DFT results

Calculations on MoO3 (Pbcn) with HSE yield an enthalpy of formation of -1.88 eV atom⁻¹. Measurements on MoO3 (Pnma) find a formation enthalpy of -745.3 kJ/mol (298 K, Kubaschewski thermochemical tables).